First-principles data

## La2Sn2O7 pyrochlore, Rh_Sn, substituted fraction x = 1/8
HSE results
computed widest gap near the Fermi level: 1.890 eV
computed gap between filled and empty levels: 1.890 eV
net spin moment of the cell: 1 μB
largest spin moment on one atom: 0.686 μB
experiment: undoped La2Sn2O7 (pyrochlore, Fd-3m): band gap = 4.5 eV

## alpha-quartz SiO2, Au_Si, 8.33% Au doping
HSE results
computed widest gap near the Fermi level: 2.804 eV
computed gap between filled and empty levels: 1.139 eV
net spin moment of the cell: 1 μB
largest spin moment on one atom: 0.292 μB
experiment: undoped SiO2 (P3121): band gap = 8.6 eV (XPS valence edge plus core-level electron energy loss onset)

## GeAs2Te4 (R-3m), Fe_Ge, 25% Fe doping
mBJ results
computed widest gap near the Fermi level: 0.443 eV
computed gap between filled and empty levels: 0.443 eV

## Ag2HPO4 (P3_112)
MVS results
computed widest gap near the Fermi level: 1.935 eV
computed gap between filled and empty levels: 1.935 eV